First-principles data

Formula; Symmetry; Case; Theory; Remark; Result; experimental value
Y4TaSbNb2O16; C2; -; PBE; doubtful: it includes the strain energy of another functional's geometry; ΔH_f -2.95 eV per atom; -
KBiS2; R-3m; -; HSE06; -; "calculated widest gap in the density of states around E_F 2.216 eV; calculated highest occupied to lowest unoccupied eigenvalue gap 2.216 eV"; band gap 1.55 eV (powder, diffuse reflectance)
AgInBi(100) slab; Imm2; 6.4 Å film; PBEsol; -; density of states within about 0.2 eV of the Fermi energy 0.356 states/eV per atom; -
Sc2Ge2S5; P-3m1; sheet, 1 layer; r²SCAN+rVV10; -; VBM depth below vacuum 6.19 eV; -
ordered ZnS0.8Se0.2(010) slab; Cm; 3.8 Å film; PBE; -; VBM depth below vacuum 6.00 eV; -
PtNiSi2(010) slab; Pmn2_1; 10.8 Å film; PBE; -; density of states within about 0.2 eV of the Fermi energy 0.352 states/eV per atom; -
ordered Al0.75In0.25P0.5Sb0.5; Fmm2; -; PBEsol; -; "D_calc 4.047 g cm⁻³; mean NN distance 2.489 angstrom; unit cell dimension a 8.314 angstrom; unit-cell edge length b 8.372 angstrom; c-axis length 11.82 angstrom; mean interatomic distance between indium and its 4 nearest neighbouring atoms 2.676 angstrom"; -
ScGaO3; C2/m; -; PBEsol; -; calculated E_gap 3.26 eV; -
ZrSSe; P3m1; -; PET-OMat-S (machine-learned potential); doubtful: it includes the strain energy of another functional's geometry; ΔH_f -1.45 eV per atom; -
1T-PtSe2; P-3m1; sheet, 1 layer; PBE+D3(BJ); -; electron affinity 4.30 eV; -
ordered ZrS0.5Se1.5; Cm; sheet, 2 layers; rev-vdW-DF2; -; orientationally averaged effective hole mass (harmonic average) 0.191 m_e; -
SnSiO4; P21/c; -; HSE06@PBE; -; calculated E_gap 3.99 eV; -
HfTaB4; Immm; -; PBEsol; -; "energy of mixing ΔE_mix (reference states: HfB2 and TaB2, both in space group P6/mmm) -11.12 meV per atom; ν_VRH 0.180; v_L (polycrystal) 7.157 km s⁻¹; transverse wave speed c_T in a polycrystalline solid 4.472 km s⁻¹; elastic Debye temperature θ_D 696.2 K"; -
In3NPAs; P3m1; neutral vacancy on the arsenic sublattice, 24-atom cell; PBE; -; density of states within about 0.4 eV of the Fermi energy 0.174 states/eV per atom; -
Ta5NbN6; P-6; neutral vacancy on the nitrogen sublattice, 36-atom cell; PBE; -; density of states within about 0.4 eV of the Fermi energy 0.190 states/eV per atom; -
2H-WSSe; P63mc; sheet, 2 layers; r2SCAN; doubtful; electron affinity 3.44 eV; -